- Zn3In2S6 in P3m1: SCAN lattice constant a 3.864 Å, unit-cell edge length c 18.211 Å; vs experiment: a = 3.87, c = 18.9 Å (X-ray diffraction)
- FeB-type hafnium monosilicide: HSE06+D3 lattice constant a 6.779 Å, unit-cell parameter b 3.724 Å, unit-cell edge length c 5.165 Å; vs experiment: a = 6.889, b = 3.772, c = 5.223 Å (diffraction, on the paper's own axes)
- Mg3Al2Si3O12 in Ia-3d: r²SCAN+D3 lattice constant a 11.409 Å; vs experiment: a = 11.459 Å (pyrope)
- Ta4AlC3 in P63/mmc: vdW-DF3-opt2 lattice constant a 3.087 Å, unit-cell edge length c 24.615 Å; vs experiment: a = 3.11, c = 24.12 Å (α (413 MAX phase))
- skutterudite cobalt triphosphide: B3LYP lattice constant a 7.793 Å; vs experiment: a = 7.707 Å
- hexagonal perovskite Ba5Ta4O15: optB88-vdW lattice constant a 5.818 Å, unit-cell edge length c 11.866 Å; vs experiment: a = 5.789, c = 11.82 Å (298 K, powder X-ray diffraction)
- orthorhombic zinc germanium dinitride in Pna21: DFT-r2SCAN lattice constant a 5.458 Å, unit-cell parameter b 6.437 Å, unit-cell edge length c 5.197 Å; vs experiment: a = 5.467, b = 6.446, c = 5.191 Å (powder XRD, on the paper's own axes)
- Sr4V2O4(Se2O5)(SeO3)4 in Fdd2: DFT-PBE lattice constant a 12.248 Å, unit-cell parameter b 26.130 Å, unit-cell edge length c 13.287 Å; vs experiment: a = 12.158, b = 25.161 Å (single crystal, 296 K, single-crystal X-ray diffraction, on the paper's own axes)
- rock-salt KCl in Fm-3m: AM05 lattice constant a 6.345 Å; vs experiment: a = 6.293 Å (fcc, 298 K)
- dicopper antimonide (Cu2Sb) in P4/nmm: DFT-r2SCAN lattice constant a 3.998 Å, unit-cell edge length c 6.060 Å; vs experiment: a = 4, c = 6.103 Å (C38 type, tetragonal, X-ray diffraction)
- AuCu3-type LuPd3: DFT-PBEsol lattice constant a 4.018 Å; vs experiment: a = 4.036 Å (diffraction)
- columbite-type nickel(II) niobate: revPBE+D3 (remark: D3 may have made this false) lattice constant a 14.010 Å, unit-cell parameter b 5.705 Å, unit-cell edge length c 5.024 Å; vs experiment: a = 14.022, b = 5.675, c = 5.015 Å (diffraction, on the paper's own axes)
- rock-salt potassium bromide in Fm-3m: AM05 lattice constant a 6.666 Å; vs experiment: a = 6.59 Å (rock salt, single crystal, X-ray diffraction)
- forsterite (dimagnesium silicate): RPBE lattice constant a 10.460 Å, unit-cell parameter b 6.116 Å, unit-cell edge length c 4.841 Å; vs experiment: a = 10.198, b = 5.979, c = 4.749 Å (diffraction, on the paper's own axes)
- Na6Si3OS8 in P21/c: HSE06+D3 lattice constant a 6.641 Å, unit-cell parameter b 14.046 Å, unit-cell edge length c 17.038 Å, β 112.70 °
- Heusler Ni2TiGa in Fm-3m: RPBE lattice constant a 5.946 Å; vs experiment: a = 5.88 Å (diffraction)